Simulation summary

cubic CsCdCl3 (Pm-3m) was studied in RPBE, where its ν_VRH equals 0.287, its aggregate compressional wave velocity VP equals 3.296 km s⁻¹, its polycrystalline shear wave velocity equals 1.800 km s⁻¹ and its Debye temperature ΘD from the average sound velocity equals 187.3 K.
zinc-blende InP (F-43m) was studied in PBEsol, where its ν_VRH equals 0.293, its theoretical Vickers hardness (Hv, empirical model) equals 4.837 GPa, its aggregate compressional wave velocity VP equals 4.792 km s⁻¹, its polycrystalline shear wave velocity equals 2.594 km s⁻¹ and its Debye temperature ΘD from the average sound velocity equals 293.1 K. In experiments on it, the Poisson's ratio is 0.36, the microindentation hardness is 4.1 GPa, the longitudinal speed of sound is 5.13 km/s (zincblende, 300 K), the transverse speed of sound is 3.08 km/s and the Debye temperature is 422 K (300 K, calorimetric).
cubic spinel zinc indate was studied in PBEsol, where its ν_VRH equals 0.323, its aggregate compressional wave velocity VP equals 5.858 km s⁻¹, its polycrystalline shear wave velocity equals 2.996 km s⁻¹ and its Debye temperature ΘD from the average sound velocity equals 428.5 K.
Within PBE, HfOs (Pm-3m) is found to have a ν_VRH of 0.277, an aggregate compressional wave velocity VP of 4.688 km s⁻¹, a polycrystalline shear wave velocity of 2.604 km s⁻¹ and a Debye temperature ΘD from the average sound velocity of 333.4 K.
cubic cesium strontium bromide was studied in PBEsol, where its ν_VRH equals 0.301, its aggregate compressional wave velocity VP equals 2.868 km s⁻¹, its polycrystalline shear wave velocity equals 1.530 km s⁻¹ and its Debye temperature ΘD from the average sound velocity equals 147.4 K.
Within vdW-DF-cx, cubic Laves phase LaAl2 (Fd-3m) is found to have a ν_VRH of 0.226, an aggregate compressional wave velocity VP of 5.268 km s⁻¹, a polycrystalline shear wave velocity of 3.134 km s⁻¹ and a Debye temperature ΘD from the average sound velocity of 368.4 K. Experimentally, it has a Debye temperature of 352 K (calorimetric, low-temperature heat capacity).
Within PBEsol, cubic double perovskite strontium gallium tantalate is found to have a ν_VRH of 0.268, an aggregate compressional wave velocity VP of 6.595 km s⁻¹, a polycrystalline shear wave velocity of 3.715 km s⁻¹ and a Debye temperature ΘD from the average sound velocity of 533.5 K.
Within r2SCAN, perovskite-type YRh3B (Pm-3m) is found to have a ν_VRH of 0.297, an aggregate compressional wave velocity VP of 5.889 km s⁻¹, a polycrystalline shear wave velocity of 3.167 km s⁻¹ and a Debye temperature ΘD from the average sound velocity of 430.5 K.
scandium mononitride (Fm-3m) (on the lattice of InN) was studied in rev-vdW-DF2, where its ν_VRH equals 0.135, its aggregate compressional wave velocity VP equals 8.086 km s⁻¹, its polycrystalline shear wave velocity equals 5.254 km s⁻¹ and its Debye temperature ΘD from the average sound velocity equals 727.8 K. When unstrained ScN (Fm-3m) is measured, the Debye temperature is 721 K.
rock-salt CsF (Fm-3m) was studied in LDA, where its ν_VRH equals 0.341, its aggregate compressional wave velocity VP equals 3.116 km s⁻¹, its polycrystalline shear wave velocity equals 1.530 km s⁻¹ and its Debye temperature ΘD from the average sound velocity equals 176.0 K. When it is measured, the Poisson's ratio is 0.318 (Voigt-Reuss-Hill average of Haussühl's measured elastic constants) and the Debye temperature is 245 K.
half-Heusler ScNiSb was studied in rev-vdW-DF2, where its ν_VRH equals 0.240, its aggregate compressional wave velocity VP equals 5.459 km s⁻¹, its polycrystalline shear wave velocity equals 3.194 km s⁻¹ and its Debye temperature ΘD from the average sound velocity equals 397.0 K.
cubic perovskite potassium bismuthate (Pm-3m) was studied in PBE, where its ν_VRH equals 0.189, its aggregate compressional wave velocity VP equals 5.186 km s⁻¹, its polycrystalline shear wave velocity equals 3.210 km s⁻¹ and its Debye temperature ΘD from the average sound velocity equals 421.4 K.